rhombohedral Te$_{4}$O$_{9}$ (space group R-3, rhombohedral), Zn at the Te position (6-fold site), 1 in 8 by rev-vdW-DF2 -> calculated largest E$_{g}$ near the Fermi energy 1.902 eV, calculated energy gap between occupied and unoccupied states 0.000 eV
rhombohedral B$_{2}$PSb (space group R3m, rhombohedral), As at the P position (site 2 of 2), 1 in 18 by DD-RSH-CAM -> calculated largest E$_{g}$ near the Fermi energy 1.010 eV, calculated energy gap between occupied and unoccupied states 1.010 eV
orthorhombic K$_{2}$ZnPo$_{2}$ (space group Ibam, orthorhombic), neutral vacant Zn site, 30-atom cell by HSE06 (remark: doubtful) -> calculated largest E$_{g}$ near the Fermi energy 1.035 eV
fergusonite lanthanum orthoniobate (space group C2/c, monoclinic) by HSE06 -> calculated largest E$_{g}$ near the Fermi energy 5.465 eV, calculated energy gap between occupied and unoccupied states 5.465 eV; vs expt.: band gap = 4.35 eV (monoclinic fergusonite, powder, UV-vis diffuse reflectance)
monoclinic LiInSi$_{2}$O$_{6}$ (space group C2/c, monoclinic), Sn at the In position, 1 in 4 by PBEsol -> calculated largest E$_{g}$ near the Fermi energy 2.747 eV, calculated energy gap between occupied and unoccupied states 0.000 eV
rhombohedral In$_{2}$Sb$_{2}$S$_{3}$Te$_{3}$ (space group R3m, rhombohedral), Zn at the In position (next to 6 S), 12.5% Zn by HSE06+D3(BJ) (remark: doubtful: the k-mesh, or the interpolation on it, may be too coarse) -> calculated largest E$_{g}$ near the Fermi energy 0.381 eV
CrVO4-type PVO$_{4}$, neutral vacant vanadium site, 36-atom cell by HSEsol (remark: not the ground state; doubtful) -> calculated largest E$_{g}$ near the Fermi energy 1.972 eV
Cd7Se3Te4 (space group R3m) by HSE06 -> calculated largest E$_{g}$ near the Fermi energy 1.041 eV, calculated energy gap between occupied and unoccupied states 1.041 eV
CsRbMg2Sb2 (space group P4mm), neutral Mg vacancy, 24-atom cell by DD-RSH-CAM -> calculated largest E$_{g}$ near the Fermi energy 0.706 eV, maximum site-projected spin moment 0.321 μ_B
monoclinic YCuSe$_{2}$ (space group P2$_{1}$/c, monoclinic), neutral vacant Cu site, 32-atom cell by HSE06 -> calculated largest E$_{g}$ near the Fermi energy 1.865 eV, calculated energy gap between occupied and unoccupied states 0.000 eV
triclinic KSO$_{4}$ (space group P-1, triclinic), neutral vacant O site (site 3 of 4), 24-atom cell by r2SCAN -> calculated largest E$_{g}$ near the Fermi energy 3.866 eV, calculated energy gap between occupied and unoccupied states 3.866 eV
orthorhombic HfSnGe$_{2}$O$_{8}$ (space group Imm2, orthorhombic), neutral antisite Sn on the Ge sublattice (site 1 of 2), 36-atom cell by HSE06 -> calculated largest E$_{g}$ near the Fermi energy 3.679 eV, calculated energy gap between occupied and unoccupied states 3.679 eV